r²SCAN predicts that Fe2NiPt5 (space group I4/mmm) has a net magnetization of 1.24 μ_B/atom.
HSE06 predicts that ordered CrAl0.5Ga0.5S3 (space group Cm) has a net magnetization of 0.60 μ_B/atom.
DD-r2SCANH gives CrF6Sb (space group R-3) (+4.5% shear, axes [1-100] and [0001]) a net magnetization of 0.38 μ_B/atom.
As measured, CoFe2Si (F-43m) has a saturation moment per atom of 1.248 μB (inverse Heusler Xa (Hg2CuTi type)). SCAN predicts that inverse Heusler CoFe2Si (space group F-43m) has a net magnetization of 1.26 μ_B/atom.
r²SCAN predicts that Ca2O3V (space group C2/m) has a net magnetization of 0.00 μ_B/atom.
Measurements on Co (P63/mmc) find a saturation moment per atom of 1.72 μB (extrapolated to 0 K). rMS-RPBEl gives hcp Co (space group P6_3/mmc) a net magnetization of 1.67 μ_B/atom.
GGA-PBEsol predicts that Fe2NiV (space group R-3m) has a net magnetization of 0.89 μ_B/atom.
GGA-PBEsol gives B2 MnNi (space group Pm-3m) a net magnetization of 2.16 μ_B/atom.
In experiments on unstrained Co2GeMn (Fm-3m), the saturation moment per atom is 1.272 μB (polycrystal, saturation magnetisation from M-H loops at 5 K). GGA-PBEsol predicts that Co2GeMn (space group Fm-3m) (-0.8% strain applied along the [111] axis) has a net magnetization of 1.25 μ_B/atom.
revTPSS gives AuPt2Ti3 (space group P4/mmm) (same cell size and shape as Sc3Pt2Au) a net magnetization of 0.39 μ_B/atom.
MN15-L predicts that TaRhNiMn (space group I-4m2) has a net magnetization of 0.00 μ_B/atom.
r²SCAN predicts that Ca2Mn3As2O2 (space group I-4m2) has a net magnetization of 0.50 μ_B/atom.
HSE06 gives CoIn2Pd (space group Fm-3m) a net magnetization of 0.44 μ_B/atom.
OFR2 predicts that Co3MgNiSc (space group R3m) has a net magnetization of 0.61 μ_B/atom.
GGA-PBEsol gives CuPdTiY (space group F-43m) a net magnetization of 0.18 μ_B/atom.
rev-vdW-DF2 predicts that FeCl4 (space group Cmmm) has a net magnetization of 0.00 μ_B/atom.